Within r2SCAN meta-GGA, ThRhBC in P4/nmm is found to have a magnetic moment of 0.00 μB per atom. rhombohedral K₁₃MgPO₄Te₆ in R-3m, No. 166 was studied in r2SCAN meta-GGA, where its magnetic moment equals 0.00 μB per atom. tetragonal Cr₂MnRu₃Ge₂ (chromium manganese ruthenium germanide) in P-4m2, No. 115 was studied in DFT (PBEsol), where its magnetic moment equals 0.00 μB per atom. TiGeSi in Cmcm was studied in r2SCAN meta-GGA, where its magnetic moment equals 0.00 μB per atom. NdLuNi2C4 in Amm2 was studied in r2SCAN meta-GGA (remark: 4f moments left out), where its magnetic moment equals 0.00 μB per atom. monoclinic BaScF₅ (barium scandium fluoride) in C2/m, No. 12 was studied in r2SCAN meta-GGA, where its magnetic moment equals 0.00 μB per atom. tetragonal Rb₂MgCl₄ (rubidium magnesium chloride) in I4/mmm, No. 139 was studied in r2SCAN+rVV10, where its magnetic moment equals 0.00 μB per atom. Within r2SCAN meta-GGA, ThPa4 in P4/nmm is found to have a magnetic moment of 0.00 μB per atom. TiAlB4 in P6/mmm was studied in r2SCAN meta-GGA, where its magnetic moment equals 0.00 μB per atom. Within r2SCAN+rVV10, SrSnAs2 in I4/mcm is found to have a magnetic moment of 0.00 μB per atom. cubic intermetallic Pt₃Cd in Pm-3m, No. 221 was studied in DFT (PBE), where its magnetic moment equals 0.00 μB per atom. Within DFT (PBE), rhombohedral intermetallic Rb₂Rh₃Pb₅ in R-3m, No. 166 is found to have a magnetic moment of 0.00 μB per atom. Within r2SCAN meta-GGA, hexagonal intermetallic BaCu₃Zn₂ in P6/mmm, No. 191 is found to have a magnetic moment of 0.00 μB per atom. Within r2SCAN meta-GGA, ErRuSi in P4/nmm (remark: 4f moments left out) is found to have a magnetic moment of 0.00 μB per atom. As measured, ErRuSi (orthorhombic, Pnma) has a saturation moment per atom of 2.1 μB (3 K, magnetization). Within HSE06+D3, hexagonal intermetallic LiBaBi in P6₃/mmc, No. 194 is found to have a magnetic moment of 0.00 μB per atom. orthorhombic CuMgF₄ (copper magnesium fluoride) in Cmmm, No. 65 was studied in r2SCAN meta-GGA, where its magnetic moment equals 0.00 μB per atom. Within DFT (PBE), cubic intermetallic Pt₂BeZn in Fm-3m, No. 225 is found to have a magnetic moment of 0.00 μB per atom. Within r2SCAN meta-GGA, orthorhombic intermetallic LuPt in Cmcm, No. 63 is found to have a magnetic moment of 0.00 μB per atom. CsLiO in Cmce was studied in optB86b-vdW, where its magnetic moment equals 0.00 μB per atom. Within r2SCAN meta-GGA, ErMgGa in P-62m (remark: 4f moments left out) is found to have a magnetic moment of 0.00 μB per atom. Within r2SCAN meta-GGA, orthorhombic LuCu₂InO₄ (lutetium copper indium oxide) in Pnnm, No. 58 is found to have a magnetic moment of 0.00 μB per atom. tetragonal Ba₃Mo₄Rh₂P₆ (barium molybdenum rhodium phosphide) in I4/mmm, No. 139 was studied in DFT (PBE), where its magnetic moment equals 0.00 μB per atom. Within HSE06+D3, monoclinic Al₂Cu₂SeS₃ in C2, No. 5 is found to have a magnetic moment of 0.00 μB per atom. Within r2SCAN meta-GGA, monoclinic RaPtP (radium platinum phosphide) in P2₁/c, No. 14 is found to have a magnetic moment of 0.00 μB per atom. Within r2SCAN+rVV10, trigonal RbNa₃Th₂P₄ (rubidium sodium thorium phosphide) in P-3m1, No. 164 is found to have a magnetic moment of 0.00 μB per atom. Within r2SCAN meta-GGA, tetragonal Ca₂₆CuS₂₇ (calcium copper sulfide) in I4/mmm, No. 139 (remark: the magnetic order is undecided) is found to have a magnetic moment of 0.02 μB per atom. monoclinic K₆Gd₄O₉ (potassium gadolinium oxide) in C2/m, No. 12 was studied in r2SCAN meta-GGA, where its magnetic moment equals 0.00 μB per atom. NaAs4O6Cl in P6/mmm was studied in optB86b-vdW, where its magnetic moment equals 0.00 μB per atom. Within r2SCAN+rVV10, bromellite (beryllium oxide) is found to have a magnetic moment of 0.00 μB per atom. Ag2HgI4 in I-4 was studied in r2SCAN+rVV10, where its magnetic moment equals 0.00 μB per atom. Within r2SCAN meta-GGA, Tb2HfAl9 in P4/mmm (remark: 4f moments left out) is found to have a magnetic moment of 0.00 μB per atom. Within r2SCAN+rVV10, hexagonal Rh₃TlB₂ (rhodium thallium boride) in P-6m2, No. 187 is found to have a magnetic moment of 0.00 μB per atom.